formula; symmetry; theory; remark; magnetic moment [μ_B/atom]; experiment
Al8SbAs7; F-43m; DFT-HSE06; -; 0.00; -
Sr₂Pd₆Ge; C2/m; revTPSS; -; 0.00; -
Sc2In3; P4/m; DFT-r2SCAN; the magnetic order is undecided; 0.07; -
Y₂AuTe; Cmcm; DFT-r2SCAN; -; 0.00; -
LaC₂IO₆; C2/c; r2SCAN+rVV10; -; 0.00; -
calcite-type vanadium borate; -; r2SCAN+U+rVV10; -; 0.40; net moment 0.362 μB/atom (from static magnetisation)
Ti7SnV16O32; I-42m; r2SCAN+U; -; 0.00; -
RbAg₃Al₂; Cmcm; DFT-r2SCAN; -; 0.00; -
CaHg₇Zn₂₄Se₃₂; Cm; HSEsol; -; 0.00; -
Na3Ba7Ir2; Cmmm; DFT-r2SCAN; -; 0.00; -
divanadium carbide; P-3m1; r2SCAN+rVV10; -; 0.00; -
Zn₂InPN₄; Pc; r2SCAN+rVV10; -; 0.00; -
BiZr4Te3; P-6m2; r2SCAN+D4; -; 0.00; -
CuSbS₃; Pnma; DFT-HSE06; -; 0.00; -
Ba₃Hf₂O₇; I4/mmm; r2SCAN+U; -; 0.00; -
Ca₅Y₃Mn₃Ti₅O₂₄; P1; r2SCAN+U; the magnetic order is undecided; 0.30; -